Relaxed structures from a DFT study of Au on Ba's site in BaTiO3 (P4mm)

They can include metastable forms and reference structures, such as a clean host or a free molecule. Learned potentials proposed many of the starting structures, and made any amorphous part.

A periodic cell (AuBa11O36Ti12, charge +1), relaxed in r2SCAN with forces of up to 0.20 eV/Å left:
60
Lattice="-3.972 -7.944 -4.1134 3.972 -7.944 4.1134 -7.944 3.972 4.1134" pbc="T T T"
Ti -5.877 -6.03 -2.208
O -1.984 -11.925 -1.982
O -3.966 -9.952 -1.989
O -5.977 -7.939 -1.989
O -1.944 -7.945 -1.993
O -7.951 -5.957 -1.984
O -3.961 -5.927 -2
O -1.974 -3.957 -2.001
Ba -3.975 -7.942 -0.064
Ba -0.026 -11.922 -0.004
Ba -7.943 -3.988 0
Ba -3.997 -3.997 -0.022
Ba -0.023 -3.971 -0.007
O -2.042 -13.849 0.12
O -1.999 -9.917 0.138
O -9.881 -6.015 0.119
O -5.964 -5.981 0.13
O -1.984 -5.976 0.108
O -5.966 -1.971 0.117
O -2.03 -2.029 0.086
O -5.975 -9.944 0.217
Ti -2.033 -5.989 1.932
Ti -10.013 -5.891 1.905
Ti -9.964 -2.059 1.905
Ti -5.99 -2 1.944
Ti -1.956 -1.95 1.869
Ti -1.998 -9.96 1.963
Ti 1.897 -10.035 1.996
Ti -5.869 -9.831 2.035
Ti -6.028 -5.953 1.952
Ti 1.875 -5.852 2.014
O -1.984 -11.885 2.122
O -3.977 -9.926 2.132
O 0.012 -9.912 2.109
O -5.965 -7.946 2.144
O -1.978 -7.932 2.127
O -7.92 -5.966 2.125
O -3.955 -5.975 2.094
O 0.011 -5.974 2.122
O -5.959 -3.97 2.091
O -1.963 -3.971 2.091
O -7.923 -1.983 2.119
O -3.968 -1.965 2.088
O -5.969 0.008 2.131
O -5.967 -11.913 2.308
O -7.942 -9.943 2.303
O 2.007 -7.943 2.292
Ba -3.956 -3.956 3.846
Ba 0.012 -7.951 4.107
Ba -3.954 -7.906 4.116
Ba -7.939 -3.974 4.093
Ba -0.037 -3.956 4.105
Ba -3.963 -0.038 4.108
O -5.896 -9.875 4.231
O -5.927 -5.926 4.275
O -2.002 -5.926 4.307
O -5.931 -2.011 4.292
Ti -1.869 -6.049 6.137
O -3.973 -5.943 6.403
Au -3.972 -3.972 6.791

A periodic cell (AuBa11O36Ti12, charge +3), relaxed in r2SCAN with forces of up to 0.21 eV/Å left:
60
Lattice="-3.972 -7.944 -4.1134 3.972 -7.944 4.1134 -7.944 3.972 4.1134" pbc="T T T"
O -4.636 -7.053 -2.317
Ti -6.132 -5.814 -2.259
O -1.981 -11.889 -2.007
O -3.967 -9.918 -1.991
O -5.858 -7.857 -2.019
O -7.984 -5.944 -1.963
O -2.072 -4.012 -1.97
O -1.901 -7.915 -1.937
Ba -3.974 -7.979 0.03
Ba -7.932 -7.947 0.042
O -2.042 -5.958 0.037
Ba -7.937 -3.966 0.02
Ba -3.995 -3.977 0.01
O -2.189 -13.72 0.057
O -9.878 -5.966 0.133
O -5.934 -5.954 0.126
O -5.922 -1.951 0.135
O -2.006 -2.032 0.068
O -1.989 -9.921 0.173
O -5.993 -9.922 0.264
Ti -1.901 -2.039 1.836
Ti -2.02 -5.98 1.885
Ti -6.008 -5.945 1.944
Ti -9.995 -5.843 1.909
Ti 1.886 -10.036 2.015
Ti -1.98 -9.879 1.975
Ti 1.874 -5.812 2.022
Ti -9.681 -2.035 1.983
Ti -5.849 -1.975 1.952
O -1.876 -11.939 2.14
O 0.007 -9.903 2.126
Ti -5.878 -9.837 2.076
O -1.973 -7.926 2.107
O -3.92 -5.951 2.093
O -7.889 -5.944 2.13
O -0.028 -5.944 2.06
O -5.911 -3.921 2.1
O -1.966 -3.938 2.062
O -7.879 -1.95 2.129
O -3.896 -1.871 2.096
O -5.961 0.025 2.136
O -3.954 -9.955 2.168
O -5.939 -7.931 2.162
O -5.982 -11.898 2.327
O -7.959 -9.938 2.349
O 1.994 -7.938 2.302
Ba -3.949 -3.946 3.891
Ba -7.955 -7.918 4.079
Ba -3.941 -7.885 4.105
Ba 0.014 -7.914 4.081
Ba -7.873 -3.98 4.117
Ba -0.088 -3.884 4.073
Ba -7.906 0.022 4.112
O -5.915 -9.869 4.306
O -5.916 -5.935 4.306
O -2 -5.907 4.315
O -5.903 -1.986 4.291
Ti -1.945 -6.032 6.133
O -3.978 -5.943 6.402
Au -3.991 -3.963 6.835

A periodic cell (AuBa11O36Ti12, charge -1), relaxed in r2SCAN with forces of up to 0.24 eV/Å left:
60
Lattice="-3.972 -7.944 -4.1134 3.972 -7.944 4.1134 -7.944 3.972 4.1134" pbc="T T T"
Ti -5.972 -6.001 -2.168
O -1.976 -11.904 -1.996
O -3.953 -9.95 -1.956
O -5.957 -7.938 -1.956
O -1.951 -7.939 -1.955
O -7.903 -5.954 -1.989
O -3.951 -5.93 -1.957
O -1.971 -3.968 -1.994
Ba -0.027 -11.932 -0.012
Ba -3.988 -7.947 0
Ba -0.017 -7.942 -0.003
Ba -7.965 -3.981 -0.017
Ba -3.983 -3.97 0.011
Ba -0.021 -3.96 -0.017
O -1.984 -13.891 0.117
O -1.982 -9.923 0.141
O -9.925 -5.955 0.113
O -5.946 -5.957 0.144
O -1.981 -5.958 0.137
O -5.943 -1.985 0.129
O -1.976 -1.989 0.117
O -5.942 -9.918 0.152
Ti -10.005 -5.93 1.945
Ti -10.018 -2.035 1.942
Ti -1.986 -1.956 1.947
Ti -6.011 -9.953 1.999
Ti -2.029 -9.947 1.984
Ti -6.002 -5.972 1.986
Ti -2.018 -5.957 1.982
Ti -5.997 -1.995 1.98
O -5.93 -11.911 2.104
O -1.961 -11.906 2.13
O -7.927 -9.906 2.091
O -3.946 -9.927 2.136
O 0.036 -9.924 2.129
O -5.945 -7.936 2.15
O -1.961 -7.938 2.136
O 2.007 -7.936 2.112
O -3.945 -5.956 2.135
O 0.029 -5.959 2.125
O -7.924 -5.95 2.119
O -5.939 -3.965 2.14
O -1.958 -3.969 2.127
O -7.909 -1.986 2.112
O -3.931 -1.98 2.121
O -5.934 0.006 2.138
Ba -3.974 -7.947 4.107
Ba 0.014 -7.943 4.109
Ba -3.966 -3.964 4.098
Ba -0.007 -3.975 4.113
Ba -3.976 -0.001 4.106
O -5.957 -9.932 4.226
O -5.957 -5.952 4.248
O -1.968 -5.959 4.25
O -5.955 -1.984 4.246
Ti -5.993 -5.972 6.108
Ti -2.03 -5.96 6.107
Ti -5.985 -1.995 6.107
O -3.941 -5.972 6.204
Au -3.993 -3.981 7.942

A periodic cell (AuBa11O36Ti12, atomic moments summing to 0.9 μB), relaxed in r2SCAN with forces of up to 0.19 eV/Å left:
60
Lattice="-3.972 -7.944 -4.1134 3.972 -7.944 4.1134 -7.944 3.972 4.1134" pbc="T T T"
Ti -5.892 -6.025 -2.214
O -1.993 -11.917 -2.005
O -3.964 -9.948 -1.994
O -5.974 -7.94 -1.99
O -1.951 -7.944 -1.992
O -7.944 -5.97 -2.006
O -3.965 -5.934 -2.001
O -1.993 -3.969 -2.009
Ba -3.974 -7.938 -0.057
Ba -7.95 -3.985 -0.023
Ba -3.995 -3.991 -0.022
O -2.016 -13.869 0.099
O -1.994 -9.92 0.124
O -9.9 -5.988 0.097
O -5.954 -5.97 0.13
O -1.987 -5.965 0.115
O -5.956 -1.983 0.118
O -2.017 -2.02 0.087
O -5.952 -9.925 0.169
Ti -2.025 -5.972 1.947
Ti -10.014 -5.899 1.898
Ti -9.974 -2.047 1.899
Ti -1.968 -1.957 1.888
Ti -1.994 -9.956 1.956
Ti -5.909 -9.874 1.998
Ti -6.014 -5.956 1.961
Ti -5.982 -1.999 1.956
O -1.989 -11.902 2.107
O -3.968 -9.917 2.118
O 0.006 -9.934 2.103
O -5.941 -7.943 2.128
O -1.973 -7.934 2.118
O -7.922 -5.961 2.107
O -3.949 -5.957 2.113
O 0.016 -5.955 2.108
O -5.945 -3.97 2.114
O -1.974 -3.965 2.106
O -7.929 -1.984 2.103
O -3.959 -1.982 2.102
O -5.947 0.002 2.117
O -5.921 -11.912 2.19
O -7.936 -9.897 2.175
O 1.965 -7.945 2.181
Ba -3.963 -3.962 4.016
Ba -7.964 -7.957 4.082
Ba 0.022 -7.953 4.082
Ba -3.958 -7.924 4.105
Ba -7.943 -3.973 4.09
Ba -0.019 -3.962 4.09
Ba -7.964 0.01 4.08
Ba -3.968 -0.018 4.098
O -5.92 -9.898 4.213
O -5.95 -5.951 4.247
O -5.95 -1.991 4.247
O -1.981 -5.946 4.263
Ti -6.011 -6.03 6.091
Ti -1.905 -6.013 6.103
Ti -6.03 -1.915 6.092
O -3.972 -5.989 6.284
Au -3.979 -3.976 7.209

A periodic cell (AuBa11O36Ti12, charge +2, atomic moments summing to 0.9 μB), relaxed in r2SCAN with forces of up to 0.14 eV/Å left:
60
Lattice="-3.972 -7.944 -4.1134 3.972 -7.944 4.1134 -7.944 3.972 4.1134" pbc="T T T"
O -3.942 -9.749 -2.202
Ti -5.989 -5.94 -2.224
O -5.963 -7.897 -2.077
O -3.938 -5.921 -2.051
O -1.931 -11.882 -1.996
O -7.908 -5.913 -2.012
Ba -3.982 -7.912 -0.097
Ba -3.998 -3.976 -0.051
Ba -4.004 -11.839 -0.033
Ba -7.905 -3.951 -0.049
O -2.079 -13.754 0.077
O -1.971 -9.88 0.079
O -5.941 -5.957 0.123
O -9.867 -5.933 0.069
O -1.993 -5.931 0.119
O -5.936 -1.953 0.086
O -2.044 -2.028 0.051
O -6.005 -9.901 0.16
Au -0.157 -0.369 0.29
Ti -10.011 -2.045 1.845
Ti -1.866 -9.9 1.914
Ti -2.059 -5.97 1.935
Ti -9.851 -5.874 1.897
Ti -2.09 -2.014 1.906
Ti -6.009 -1.914 1.914
Ti -5.723 -9.9 2.008
Ti -5.964 -5.898 1.955
O -5.911 -11.878 2.079
O -1.943 -11.845 2.091
O -3.927 -9.873 2.07
O 0.05 -9.839 2.063
O -6.055 -8.007 2.125
O -1.963 -7.903 2.093
O -3.968 -5.965 2.101
O -7.939 -5.931 2.089
O -0.008 -5.928 2.1
Ti 1.803 -5.815 2.066
O -5.941 -3.986 2.102
O -9.851 -3.933 2.105
O -1.951 -3.918 2.105
O -7.912 -1.966 2.072
O -3.947 -1.981 2.087
O -9.918 0.003 2.058
O -5.933 -0.015 2.111
O 2.079 -7.876 2.215
Ba -3.952 0.039 4.036
O -5.976 -9.927 4.122
Ba -7.934 -7.921 4.098
Ba -3.937 -7.902 4.089
Ba -0.023 -7.905 4.123
Ba -3.969 -3.959 4.087
Ba -7.914 -3.918 4.055
Ba -7.939 0.02 4.052
O -5.943 -5.933 4.236
O -1.977 -5.922 4.246
O -5.855 -1.967 4.368
Ti -5.904 -6.083 6.076
Ti -2.008 -5.841 6.095
O -3.966 -5.963 6.21
O -4.587 -3.268 6.726

A periodic cell (AuBa11O36Ti12, atomic moments summing to 0.9 μB), relaxed in r2SCAN with forces of up to 0.12 eV/Å left:
60
Lattice="-3.972 -7.944 -4.1134 3.972 -7.944 4.1134 -7.944 3.972 4.1134" pbc="T T T"
Ti -5.868 -6.001 -2.16
O -2.009 -11.911 -2.011
O -5.992 -7.946 -1.962
O -1.979 -7.937 -2.008
O -3.963 -5.933 -1.953
Ba -7.967 -3.967 -0.073
Ba -3.998 -7.948 -0.041
Ba -4.009 -3.969 -0.029
O -1.773 -14.094 0.057
O -5.938 -9.925 0.086
O -2.005 -9.911 0.085
O -9.896 -5.951 0.088
O -5.98 -5.948 0.071
O -1.978 -5.944 0.112
O -5.961 -1.979 0.086
O -2.096 -2.02 0.118
Ti -6.053 -9.977 1.942
Ti -2.055 -9.904 1.925
Ti -6.03 -5.991 1.932
Ti -10.029 -5.874 1.89
Ti -2.052 -5.923 1.939
Ti -9.964 -2.042 1.877
Ti -5.989 -2.006 1.938
Ti -2.007 -1.949 1.939
O -1.987 -11.968 2.021
O -7.986 -1.986 2.05
O -5.917 -11.866 2.059
O -3.938 -9.911 2.094
O 0.009 -9.941 2.067
O -5.949 -7.903 2.085
O -1.969 -7.942 2.093
O 1.937 -7.919 2.054
O -7.934 -5.942 2.088
O -3.963 -5.943 2.073
O 0.019 -5.931 2.13
O -2.002 -3.963 2.108
O -5.973 -3.935 2.092
O -4.019 -1.953 2.113
O -0.01 -1.996 2.073
O -9.908 0.025 2.067
O -6.041 0.064 2.086
Ba -7.977 -7.96 4.038
Ba -3.985 -7.948 4.05
Ba -0.022 -7.927 4.082
Ba -7.974 -3.961 4.061
Ba -4.006 -3.962 4.068
Ba -0.025 -3.958 4.077
Ba -3.997 0.011 4.057
Ba -7.996 0.059 4.051
O -5.996 -9.918 4.179
O -5.941 -5.959 4.215
O -2.057 -5.939 4.24
O -6.028 -1.947 4.178
Ti -6.035 -1.884 6.01
Ti -6.057 -6.025 6.05
O -0.014 -5.956 6.139
Ti -1.958 -5.94 6.089
O -3.965 -1.915 6.077
O -4.007 -5.733 6.41
Au -4.438 -3.977 7.68

A periodic cell (AuBa25O78Ti26, charge +1), relaxed in r2SCAN with forces of up to 0.13 eV/Å left:
130
Lattice="11.9159 3.972 0 0 11.9159 -4.1134 3.972 0 12.3402" pbc="T T T"
Ti 1.916 10 -2.206
Ti 9.907 9.99 -2.151
Ti 9.962 13.967 -2.212
Ti 5.921 9.919 -2.143
O 0.021 5.928 -1.995
O 1.992 7.908 -1.999
O 5.973 7.921 -1.993
O 4.001 9.919 -1.995
O 7.975 9.907 -2
O 2.016 11.909 -1.991
O 5.977 11.903 -1.996
O 9.948 11.884 -2.001
O 7.953 13.9 -1.998
O 11.921 13.864 -1.992
Ba 3.998 3.982 0.014
Ba 7.954 3.965 0.01
Ba 3.966 7.941 -0.021
Ba 11.921 7.932 0.004
Ba 7.938 7.952 -0.004
Ba 3.977 11.91 -0.045
Ba 7.963 11.921 -0.033
Ba 11.909 11.904 -0.017
O 2.047 2.031 0.115
O 5.965 1.978 0.115
O 1.993 5.952 0.114
O 5.967 5.958 0.122
O 9.885 6.004 0.115
O 1.973 9.923 0.108
O 5.975 9.92 0.108
O 9.935 9.925 0.118
O 9.942 13.909 0.139
Ti 1.946 1.939 1.906
Ti 9.991 5.908 1.903
Ti 1.969 9.888 1.929
Ti 5.981 9.899 1.94
Ti 5.96 1.974 1.958
Ti 2.003 5.919 1.955
Ti 5.992 5.943 1.964
Ti 9.944 9.901 1.958
Ti 9.939 13.885 1.963
O 3.989 1.976 2.115
O 1.986 3.99 2.112
O 5.96 3.977 2.114
O 9.911 3.971 2.12
O 3.965 5.973 2.12
O 7.934 5.955 2.118
O 11.921 5.988 2.122
O 1.984 7.967 2.119
O 5.965 7.957 2.122
O 9.936 7.96 2.114
O 3.979 9.924 2.084
O 7.94 9.934 2.119
O 11.914 9.943 2.116
O 5.978 11.931 2.087
O 9.924 11.934 2.123
O 11.923 13.909 2.126
Ba 3.975 11.915 3.821
Ba 3.97 3.955 4.068
Ba 7.96 3.968 4.084
Ba 11.912 3.97 4.07
Ba 3.978 7.939 4.077
Ba 7.975 7.923 4.071
Ba 11.914 7.942 4.081
Ba 7.949 11.907 4.081
Ba 11.913 11.898 4.072
O 1.975 1.993 4.229
O 5.975 1.995 4.221
O 5.957 5.956 4.242
O 9.932 9.936 4.244
O 13.906 9.931 4.249
O 9.941 5.955 4.252
O 5.937 9.953 4.279
O 9.933 13.901 4.254
O 13.93 13.927 4.295
Ti 5.981 1.974 6.047
Ti 13.886 5.937 6.048
Ti 5.969 5.903 6.077
Ti 9.937 5.941 6.079
Ti 6.071 9.82 6.11
Ti 9.986 9.92 6.082
Ti 13.934 9.871 6.085
Ti 13.813 13.79 6.121
Ti 9.934 13.892 6.085
O 3.979 2.01 6.2
O 7.939 2.005 6.237
O 5.961 3.981 6.234
O 9.942 3.986 6.245
O 13.891 3.988 6.201
O 3.971 5.96 6.235
O 7.941 5.967 6.23
O 11.928 5.974 6.239
O 5.95 7.95 6.23
O 9.928 7.959 6.235
O 13.901 7.956 6.236
O 7.935 9.941 6.228
O 11.913 9.94 6.232
O 9.932 11.922 6.239
O 13.913 11.926 6.234
O 11.925 13.905 6.23
O 3.972 9.934 6.402
O 5.95 11.899 6.409
Au 3.979 11.903 6.785
Ba 3.972 3.961 8.209
Ba 7.957 3.982 8.195
Ba 11.922 3.974 8.2
Ba 7.963 7.924 8.228
Ba 11.905 7.944 8.207
Ba 3.971 7.951 8.232
Ba 7.94 11.905 8.239
Ba 11.897 11.895 8.242
O 5.961 5.947 8.35
O 6.013 9.869 8.345
O 9.933 9.916 8.35
O 13.91 9.92 8.343
O 13.853 13.843 8.338
O 5.939 1.956 8.402
O 9.937 5.948 8.363
O 13.936 5.924 8.401
Ti 6.052 2.085 10.235
Ti 9.877 5.948 10.203
Ti 5.92 6.021 10.195
Ti 13.803 6.051 10.233
O 7.947 1.964 10.345
O 5.96 3.934 10.346
O 7.963 5.934 10.346
O 11.935 5.93 10.346
O 13.925 7.909 10.344
O 9.937 3.952 10.353
O 3.986 1.958 10.524
O 13.922 3.959 10.528

A periodic cell (AuBa25O78Ti26, charge +3), relaxed in r2SCAN:
130
Lattice="11.9159 3.972 0 0 11.9159 -4.1134 3.972 0 12.3402" pbc="T T T"
Ti 5.914 9.925 -2.167
Ti 9.91 9.911 -2.173
Ti 1.928 10.017 -2.212
Ti 10.016 13.796 -2.222
O 1.98 7.907 -2.003
O 5.953 7.938 -2.015
O 3.994 9.936 -2.004
O 7.965 9.93 -2.015
O 11.909 9.9 -1.99
O 2.033 11.92 -1.953
O 5.998 11.939 -2.002
O 9.94 11.911 -2.007
O 11.918 13.867 -1.985
O 8.003 13.988 -1.998
Ba 7.857 8.011 -0.055
Ba 3.994 3.991 -0.017
Ba 7.942 3.969 -0.022
O 9.727 6.122 0.043
Ba 3.942 7.945 -0.038
Ba 11.915 7.935 -0.011
Ba 3.993 11.884 -0.023
Ba 7.953 11.913 -0.028
Ba 11.917 11.896 -0.015
O 5.986 1.988 0.125
O 1.974 5.928 0.144
O 5.939 5.959 0.122
O 1.973 9.904 0.136
O 5.946 9.936 0.12
O 9.924 9.918 0.133
O 9.93 13.895 0.145
O 2.024 2.019 0.166
O 11.231 4.853 1.817
Ti 9.721 6.088 1.852
Ti 2.21 1.945 1.963
Ti 6.079 1.995 1.954
Ti 1.942 5.93 1.976
Ti 5.884 5.95 1.953
Ti 1.967 9.882 1.951
Ti 5.951 9.903 1.951
Ti 9.916 9.985 1.963
Ti 9.923 13.924 1.968
O 4.006 1.992 2.114
O 1.87 3.89 2.146
O 5.95 3.968 2.118
O 10.016 4.042 2.102
O 3.943 5.918 2.125
O 7.879 5.949 2.129
O 1.981 7.925 2.127
O 5.929 7.942 2.12
O 10.024 7.896 2.134
O 3.967 9.915 2.1
O 7.945 9.889 2.119
O 11.907 9.929 2.129
O 5.975 11.917 2.094
O 9.909 11.895 2.122
O 11.911 13.882 2.138
Ba 3.963 11.919 3.844
Ba 3.973 3.964 4.102
Ba 7.954 3.988 4.109
Ba 3.963 7.942 4.093
Ba 7.933 7.945 4.097
Ba 11.899 7.96 4.134
Ba 7.924 11.91 4.092
Ba 11.905 11.903 4.085
O 1.915 1.978 4.172
O 5.985 1.992 4.212
Ba 11.922 3.922 4.157
O 5.94 5.953 4.247
O 9.94 5.965 4.238
O 9.918 9.927 4.237
O 13.9 9.915 4.243
O 9.92 13.894 4.246
O 5.927 9.953 4.284
O 13.924 13.925 4.293
Ti 5.978 1.974 6.036
Ti 13.873 5.937 6.027
Ti 5.953 5.907 6.077
Ti 9.916 5.965 6.064
Ti 6.046 9.835 6.116
Ti 9.961 9.929 6.074
Ti 13.922 9.873 6.078
Ti 13.812 13.79 6.12
Ti 9.927 13.895 6.071
O 3.961 1.993 6.168
O 7.932 1.987 6.237
O 5.959 3.967 6.224
O 9.931 3.966 6.235
O 13.881 3.979 6.201
O 3.965 5.947 6.233
O 7.935 5.957 6.217
O 11.921 5.965 6.23
O 13.894 7.939 6.22
O 5.945 7.952 6.229
O 9.916 7.952 6.228
O 7.926 9.943 6.224
O 11.908 9.923 6.214
O 9.928 11.918 6.228
O 13.908 11.917 6.223
O 11.92 13.905 6.227
O 3.964 9.943 6.407
O 5.937 11.907 6.418
Au 3.964 11.914 6.805
Ba 3.967 3.943 8.2
Ba 7.939 3.974 8.196
Ba 11.916 3.973 8.202
Ba 3.991 7.93 8.21
Ba 7.95 7.931 8.221
Ba 11.892 7.937 8.187
Ba 7.954 11.898 8.217
Ba 11.891 11.87 8.208
O 5.951 5.939 8.345
O 9.912 5.946 8.343
O 6.006 9.884 8.345
O 9.924 9.925 8.335
O 13.903 9.923 8.335
O 13.86 13.819 8.332
O 5.924 1.954 8.417
O 13.922 5.928 8.401
Ti 6.036 2.08 10.247
Ti 9.866 5.947 10.174
Ti 5.923 6.014 10.183
Ti 13.773 6.05 10.238
O 9.927 3.956 10.344
O 7.938 5.936 10.337
O 11.899 5.942 10.303
O 13.902 7.944 10.31
O 7.938 1.965 10.357
O 5.945 3.939 10.357
O 3.961 1.969 10.545
O 13.907 3.976 10.536

A periodic cell (AuBa25O78Ti26, charge -1), relaxed in r2SCAN:
130
Lattice="11.9159 3.972 0 0 11.9159 -4.1134 3.972 0 12.3402" pbc="T T T"
Ti 5.913 9.926 -2.163
Ti 9.903 9.929 -2.163
Ti 1.907 9.96 -2.204
Ti 9.928 13.929 -2.198
O 1.963 7.945 -2.022
O 5.94 7.939 -2.005
O 3.957 9.929 -2.021
O 7.925 9.927 -2.011
O 11.894 9.926 -2.01
O 1.993 11.913 -1.985
O 5.943 11.912 -2.012
O 9.914 11.917 -2.02
O 7.936 13.9 -2.022
O 11.902 13.875 -1.984
Ba 3.945 3.962 -0.032
Ba 7.944 3.962 -0.036
Ba 3.936 7.948 -0.041
Ba 7.923 7.943 -0.033
Ba 11.89 7.913 -0.042
Ba 3.948 11.911 -0.037
Ba 7.926 11.919 -0.043
Ba 11.893 11.908 -0.034
O 1.965 1.981 0.082
O 5.941 1.978 0.101
O 1.962 5.955 0.104
O 5.937 5.954 0.107
O 9.909 5.955 0.089
O 1.961 9.929 0.12
O 5.935 9.928 0.115
O 9.91 9.927 0.108
O 9.912 13.899 0.12
Ti 1.905 1.93 1.904
Ti 5.921 1.976 1.943
Ti 1.962 5.931 1.944
Ti 9.933 5.91 1.912
Ti 5.94 5.95 1.948
Ti 1.959 9.92 1.954
Ti 5.933 9.925 1.96
Ti 9.907 9.908 1.951
Ti 9.905 13.893 1.955
O 3.961 1.977 2.087
O 1.966 3.966 2.089
O 5.941 3.97 2.102
O 9.89 3.969 2.132
O 3.957 5.952 2.099
O 7.936 5.952 2.091
O 11.906 5.977 2.127
O 1.965 7.937 2.106
O 5.941 7.938 2.103
O 9.914 7.935 2.094
O 3.954 9.925 2.108
O 7.926 9.924 2.104
O 11.897 9.923 2.102
O 5.937 11.911 2.111
O 9.909 11.908 2.107
O 11.895 13.897 2.109
Ba 3.941 3.953 4.068
Ba 7.917 3.961 4.08
Ba 11.892 3.964 4.068
Ba 3.945 7.937 4.078
Ba 7.926 7.933 4.079
Ba 11.892 7.935 4.079
Ba 3.946 11.908 4.098
Ba 7.917 11.907 4.086
Ba 11.895 11.908 4.084
O 1.962 1.975 4.234
O 5.935 1.978 4.228
O 9.911 5.947 4.234
O 5.938 5.951 4.223
O 5.942 9.918 4.225
O 9.91 9.919 4.225
O 13.881 9.919 4.223
O 9.91 13.895 4.228
O 13.878 13.894 4.233
Ti 5.93 1.978 6.074
Ti 9.903 5.948 6.068
Ti 13.875 5.946 6.068
Ti 5.93 5.958 6.068
Ti 5.905 9.938 6.081
Ti 9.892 9.921 6.071
Ti 13.876 9.919 6.066
Ti 9.891 13.894 6.072
Ti 13.877 13.905 6.083
O 3.952 1.978 6.222
O 7.923 1.98 6.221
O 5.934 3.967 6.219
O 9.908 3.966 6.227
O 13.881 3.966 6.227
O 7.923 5.95 6.221
O 3.951 5.954 6.217
O 11.895 5.95 6.223
O 5.94 7.937 6.219
O 9.911 7.936 6.223
O 13.882 7.939 6.22
O 3.965 9.91 6.186
O 7.933 9.923 6.221
O 11.899 9.922 6.217
O 5.958 11.913 6.184
O 9.913 11.91 6.221
O 13.883 11.912 6.22
O 11.906 13.897 6.22
Au 3.934 11.899 7.969
Ba 3.948 3.965 8.199
Ba 7.913 3.961 8.206
Ba 11.894 3.964 8.198
Ba 7.916 7.942 8.199
Ba 11.895 7.936 8.201
Ba 3.945 7.965 8.191
Ba 7.889 11.908 8.19
Ba 11.893 11.909 8.198
O 5.94 1.984 8.339
O 5.934 5.955 8.333
O 9.908 5.953 8.344
O 13.877 5.956 8.345
O 5.938 9.923 8.313
O 9.91 9.926 8.334
O 13.881 9.924 8.333
O 13.882 13.896 8.316
Ti 5.902 1.958 10.198
Ti 13.884 5.939 10.196
Ti 5.926 5.959 10.178
Ti 9.902 5.951 10.185
O 3.962 1.999 10.298
O 7.935 1.981 10.335
O 5.94 3.974 10.333
O 9.915 3.969 10.336
O 13.88 3.972 10.311
O 7.928 5.957 10.332
O 11.902 5.954 10.335
O 13.881 7.942 10.335

A periodic cell (AuBa25O78Ti26, atomic moments summing to 0.9 μB), relaxed in r2SCAN:
130
Lattice="11.9159 3.972 0 0 11.9159 -4.1134 3.972 0 12.3402" pbc="T T T"
Ti 5.916 9.926 -2.157
Ti 1.915 9.989 -2.214
Ti 9.906 9.978 -2.16
Ti 9.959 13.956 -2.221
O 1.982 7.928 -2.012
O 5.958 7.935 -2.001
O 3.98 9.924 -2.012
O 7.952 9.922 -2.009
O 11.92 9.911 -2.006
O 2.01 11.91 -1.991
O 5.964 11.908 -2.005
O 9.938 11.903 -2.017
O 7.95 13.897 -2.019
O 11.915 13.869 -1.992
Ba 3.981 3.975 -0.011
Ba 7.957 3.967 -0.02
Ba 3.958 7.949 -0.032
Ba 11.912 7.925 -0.025
Ba 7.935 7.952 -0.021
Ba 3.967 11.91 -0.042
Ba 7.951 11.922 -0.041
Ba 11.912 11.912 -0.026
O 2.014 2.007 0.093
O 5.958 1.977 0.101
O 1.985 5.954 0.103
O 5.958 5.957 0.107
O 9.902 5.98 0.092
O 1.979 9.93 0.123
O 5.957 9.929 0.113
O 9.93 9.93 0.104
O 9.936 13.903 0.123
Ti 1.938 1.932 1.895
Ti 5.949 1.975 1.945
Ti 1.993 5.922 1.945
Ti 5.983 5.945 1.95
Ti 9.98 5.899 1.892
Ti 1.977 9.905 1.949
Ti 9.935 9.897 1.944
Ti 9.932 13.884 1.949
Ti 5.96 9.914 1.951
O 3.978 1.974 2.095
O 1.984 3.974 2.096
O 5.955 3.967 2.104
O 9.908 3.97 2.117
O 3.971 5.956 2.103
O 7.94 5.95 2.097
O 11.917 5.979 2.117
O 1.987 7.946 2.109
O 5.961 7.942 2.108
O 9.934 7.949 2.097
O 3.978 9.929 2.108
O 7.944 9.928 2.107
O 11.917 9.931 2.104
O 5.96 11.915 2.109
O 9.928 11.918 2.108
O 11.919 13.902 2.116
Ba 3.97 11.907 4.013
Ba 3.963 3.946 4.06
Ba 7.949 3.958 4.071
Ba 11.912 3.964 4.062
Ba 3.973 7.924 4.069
Ba 7.969 7.913 4.063
Ba 11.917 7.927 4.072
Ba 7.952 11.905 4.072
Ba 11.914 11.894 4.065
O 1.979 1.975 4.239
O 5.959 1.98 4.227
O 5.958 5.945 4.228
O 9.938 5.944 4.239
O 5.961 9.924 4.243
O 9.934 9.921 4.232
O 13.902 9.917 4.233
O 9.931 13.894 4.238
O 13.904 13.896 4.251
Ti 5.959 1.969 6.062
Ti 5.963 5.919 6.065
Ti 9.933 5.939 6.066
Ti 13.892 5.935 6.063
Ti 6.021 9.86 6.082
Ti 9.959 9.916 6.071
Ti 13.912 9.889 6.069
Ti 13.851 13.834 6.088
Ti 9.928 13.891 6.073
O 3.976 1.987 6.222
O 7.939 1.989 6.224
O 5.955 3.972 6.223
O 9.934 3.972 6.231
O 13.901 3.972 6.228
O 3.971 5.957 6.219
O 7.941 5.952 6.22
O 11.92 5.958 6.232
O 5.963 7.94 6.216
O 9.931 7.943 6.224
O 13.901 7.947 6.227
O 7.941 9.919 6.215
O 11.914 9.928 6.219
O 9.926 11.91 6.222
O 13.894 11.912 6.22
O 11.916 13.885 6.218
O 3.973 9.887 6.268
O 5.989 11.906 6.275
Au 3.972 11.906 7.193
Ba 3.968 3.974 8.2
Ba 7.948 3.973 8.19
Ba 11.911 3.965 8.196
Ba 7.948 7.931 8.206
Ba 11.901 7.948 8.2
Ba 3.97 7.959 8.199
Ba 7.923 11.908 8.205
Ba 11.898 11.901 8.216
O 5.955 5.952 8.342
O 5.983 9.896 8.326
O 9.925 9.923 8.338
O 13.901 9.925 8.335
O 13.874 13.868 8.317
O 5.956 1.977 8.36
O 13.904 5.95 8.363
O 9.928 5.951 8.352
Ti 6.007 2.049 10.201
Ti 5.928 6.009 10.186
Ti 9.891 5.953 10.194
Ti 13.833 6.022 10.205
O 7.946 1.98 10.331
O 5.966 3.955 10.333
O 9.935 3.961 10.339
O 7.948 5.947 10.335
O 11.918 5.954 10.334
O 13.899 7.93 10.332
O 3.976 2.006 10.387
O 13.87 3.962 10.391
